First-principles data

## tantalum tin lead sulfide (Ta2SnPbS4) (No. 187), (2,2) superlattice
PET-MAD-S 1.6 (machine-learned potential) results
ΔHf: -1.00 eV atom⁻¹

## tungsten nitride (WN) (No. 194)
r2SCAN results
ΔHf: -0.28 eV atom⁻¹
measured: WN (phase not stated): formation enthalpy -24 kJ/mol

## InGaSeTe, atomically thin sheet
PBE+D3(BJ) results
ΔHf: -0.26 eV atom⁻¹

## 2H-CuScO2
PBEsol results
unit-cell edge length a: 3.200 Å
lattice parameter c: 11.30 Å
density ρ: 4.657 g cm⁻³
mean distance to the closest neighbouring atom: 1.888 Å
average distance between Sc and its 6 nearest neighbours: 2.106 Å
measured: a = 3.215, c = 11.386 Å (290 K, diffraction)

## YFeNi3Pt intermetallic (No. 187)
PBEsol results
net spin moment: 0.64 μB per atom

## La2Pt2SiGe (Imm2), 1 + 1 superlattice
AM05 results
density of states within about 0.4 eV of the Fermi energy: 0.658 states/eV per atom

## PtSeTe, sheet
LDA results
remark: doubtful
E_vac − E_CBM: 4.88 eV

## CoPtNi2Cu2 intermetallic (No. 156), (1,1) superlattice
EAM (force field) results
VRH shear modulus G: 57.45 GPa
polycrystalline Young's modulus (Hill): 153.4 GPa
elastic modulus C11: 254.0 GPa
elastic modulus C12: 119.8 GPa
elastic modulus C13: 95.17 GPa
elastic modulus C33: 265.5 GPa

## CoNiSSe (No. 156), (3,3) superlattice
PBE results
atomic volume: 14.1 Å³ per atom

## In2SeS, atomically thin sheet, bilayer, 180° twist, Se on top of In
LDA results
remark: doubtful
E_vac − E_CBM: 5.20 eV

## magnesium cadmium oxide (MgCdO2) (No. 8)
PBE0@PBE results
calculated band gap Eg: 3.08 eV

## TaWCN (P3m1), 1 + 1 superlattice
revPBE results
density of states within about 0.4 eV of the Fermi energy: 0.263 states/eV per atom

## ZnCdSeTe (No. 156), (3,3) superlattice
PBEsol results
density ρ: 5.715 g cm⁻³
mean distance to the closest neighbouring atom: 2.567 Å
unit-cell edge length a: 4.274 Å
lattice parameter c: 21.18 Å
average distance between Cd and its 4 nearest neighbours: 2.681 Å
average distance between Zn and its 4 nearest neighbours: 2.579 Å

## Pd2SiGe (No. 14), (2,2) superlattice
rSCAN results
remark: doubtful: it includes the strain energy of another functional's geometry
ΔHf: -0.46 eV atom⁻¹

## SrSe2 (I4/mmm)
PBEsol results
atomic volume: 28.5 Å³ per atom

## HgGeSe2, atomically thin sheet
PET-OMAD-S (machine-learned potential) results
remark: doubtful: it includes the strain energy of another functional's geometry
ΔHf: -0.01 eV atom⁻¹

## Pb2CGe (R3m)
PBEsol results
unit-cell edge length a: 4.042 Å
lattice parameter c: 20.86 Å
density ρ: 8.425 g cm⁻³
mean distance to the closest neighbouring atom: 2.408 Å
average distance between Ge and its 4 nearest neighbours: 2.682 Å

## Mg3AsP (Cmme), 1 + 1 superlattice
HSE06 results
calculated band gap Eg: 1.14 eV

## potassium lanthanum bismuth antimonide (K2La2BiSb) (No. 25), (2,2) superlattice
PBEsol results
average distance between Sb and its 9 nearest neighbours: 3.459 Å

## indium aluminum oxide (InAlO3), atomically thin sheet, two monolayers stacked with a 180° twist, oxygen above deeper-lying oxygen
HSE03 results
remark: doubtful: the step to a band edge, which was taken from another method's bands, may not hold here
vacuum work function: 8.95 eV

## Li2SrNb2O7 (I4/mmm)
LDA results
ΔHf: -2.96 eV atom⁻¹

## ferroelectric LiTaO3 (R3c)
PET-OMat-S (machine-learned potential) results
atomic volume: 10.8 Å³ per atom
measured: volume 10.56 Å³/atom (diffraction)

## In4AsPSb2 (No. 7), (2,2) superlattice
PBEsol results
atomic volume: 30.6 Å³ per atom

## CuCo2Ge2 (Pmma)
SevenNet-l3i5 (machine-learned potential) results
ΔHf: -0.22 eV atom⁻¹